DFT results

HSE06+D3(BJ) gives C12H12Cl4AuN2 in P-1 (P = 0.5 GPa) a calculated Eg of 0.00 eV.

PET-OMAD-S (machine-learned potential) gives GaAl7As8 in Pmm2 a ΔEf of -0.41 eV per atom.

r2SCAN+D3(BJ) gives Bi3Se3O2 in I4/mmm a cell volume per atom of 22.6 Å^3/atom.

r2SCAN+D3(BJ) gives VSn2TaTe7Se in Pm (P = 4 GPa) an electronic density of states near the Fermi level (within about 0.4 eV) of 0.456 states/eV per atom.

MEAM (force field) gives Mn2Fe4CoNi5 in Pmm2 (+1% uniaxial strain along [010]) an energy relative to the unstrained structure of 0.603 meV atom⁻¹ and a uniaxial stress (tension positive) of 1.696 GPa.

PBEsol predicts that Ni5PdIn2 in I4/mmm (remark: without LO-TO splitting) has an ω_max(Γ) of 273 cm⁻¹.

r2SCAN+rVV10 gives C22H10Cl4N2 in P-1 (P = 1.5 GPa) a cell volume per atom of 10.9 Å^3/atom. In the lab, C22H10Cl4N2 (P-1) at ambient pressure shows a volume of 12.57 Å³/atom (174 K, diffraction).

PBEsol gives FeIr8 in I4/mmm (+3% biaxial strain in the (001) plane) a calculated Eg of 0.00 eV.

r²SCAN predicts that Sc3As2Se in P63/mmc (cell parameters taken from Sc3As2Te) has an electronic density of states near the Fermi level (within about 0.4 eV) of 0.350 states/eV per atom.

HSE06 gives CuInSb in I4mm (cell parameters taken from AgInSb) a calculated Eg of 0.00 eV.

r²SCAN gives Nb3Cu in Pm-3n a crystal density of 8.559 g/cm³, a nearest-neighbor distance averaged over all atoms of 2.626 angstrom, a unit cell dimension a of 5.102 angstrom and an average nearest-neighbor distance at the 12-coordinate Cu site of 2.852 angstrom.

HSE06 gives Ca8Bi3SbO2 in Amm2 a ΔEf of -1.66 eV per atom.

r2SCAN+D3(BJ) predicts that W2MoS4Te2 in Cm (-2% uniaxial strain parallel to [010]) has a calculated minimum direct band gap of 1.451 eV.

SevenNet-l3i5 (machine-learned potential) predicts that MnFe2Co in I4/mmm has an elastic tensor component C44 of 131.7 GPa, a νH of 0.389, a longitudinal sound velocity vl (polycrystalline) of 5.534 km s⁻¹, a S-wave velocity of the polycrystalline material of 2.359 km s⁻¹ and an elastic-constant Debye temperature TD of 354.5 K.

HISS gives Nb2Al in I4/mmm (on the lattice of Nb2In) a calculated Eg of 0.00 eV. When unstrained Nb2Al (P42/mnm) is measured, the band gap is 0 eV (a metal, no gap).

r2SCAN+D3(BJ) gives 1T-HfSe2 in P-3m1 a cell volume per atom of 25.1 Å^3/atom.

SCAN predicts that NiAg8 in I4/mmm (remark: doubtful: the k-mesh, or the interpolation on it, may be too coarse) has an electronic density of states near the Fermi level (within about 0.2 eV) of 0.319 states/eV per atom.

PET-OMat-S (machine-learned potential) predicts that Ni2AgPt4 in Imm2 has a G_VRH of 57.39 GPa, a VRH-averaged elastic modulus E of 156.1 GPa, a νH of 0.360, a longitudinal sound velocity vl (polycrystalline) of 4.019 km s⁻¹, a S-wave velocity of the polycrystalline material of 1.878 km s⁻¹ and an elastic-constant Debye temperature TD of 257.2 K.

HSE06 gives WPd3Cu2 in P4/mmm (+2% biaxial strain in the (001) plane, other dimensions held) a calculated Eg of 0.00 eV.

HSE06 predicts that Cd2HfZrN4 in P2/m has a cell volume per atom of 12.7 Å^3/atom.

PET-OMat-S (machine-learned potential) gives Ti4Ni4GeSi3 in Pm a bulk modulus K of 164 GPa.

PBEsol+DMFT predicts that Cr3FeCo4 in I4/mmm has a highest long-lived on-site d-electron moment in the paramagnetic (PM) phase of 0.838 μ_B, a largest instantaneous d-shell moment m_inst of 2.040 μ_B and a quasiparticle mass enhancement of 1.620.

AM05 gives SrTlB2O6 in R-3 an electronic density of states near the Fermi level (within about 0.2 eV) of 0.489 states/eV per atom.

MACE-MPA-0 (machine-learned potential) predicts that TiCr2AlC2 in P63/mmc (-2% uniaxial strain parallel to [0001]) has an energy relative to the unstrained structure of 3.264 meV atom⁻¹ and a uniaxial stress (tension positive) of -4.921 GPa.